formula  space group  case  experimental value  functional  V/N [A^3/atom]
Ag2 Ba1 Te4 Zr1  Cmm2  at 2 GPa  -  PBE  33
TbCo8Si3  C2/c  -  -  PBE  12
Ag1 Au1 Bi2  Immm  -  -  PBE  27
Al2 Sn1 Zr1  Pmm2  +2% uniaxial deformation along [100]  -  PET-OMat-S (machine-learned potential)  21
As2 B1 In1  P4̄m2  -  -  r2SCAN  20
wurtzite GaN  P63mc  +2.4% uniaxial strain along [1-100]  unstrained GaN (P63mc): volume 11.52 Å³/atom (diffraction)  PBE  12
La1 O3 Sc1  P3m1  -  La1 O3 Sc1 (Pnma): volume 13.31 Å³/atom (diffraction)  PBE  14
Al3 C3 Ti1  P6₃/mmc  -  -  PET-OMAD-S (machine-learned potential)  11
Cl1 K1  -  -  volume 31.08 Å³/atom (298 K, diffraction)  PBE+D3(BJ)  30
N2 Nb1 Ta1  Ama2  -  -  PBE  11
Mo5 W2  C2/m  -1% uniaxial deformation along [001]  -  EAM (force field)  16
Mg4Zn3O7  R-3m  R-3m order with 43% unlike pairs  -  rigid-ion Morse (force field)  9
Co1 Ni1 Si4  P4/mmm  -1.5% uniaxial deformation along [001]  -  PBE  13
Rh4SbAs  R-3m  -  -  PBEsol  16
Al2 As1 B2 N3  Pmm2  -  -  r2SCAN+rVV10  10
Al2 P1 Sb1  P4/mmm  at 6 GPa  -  optB88-vdW  20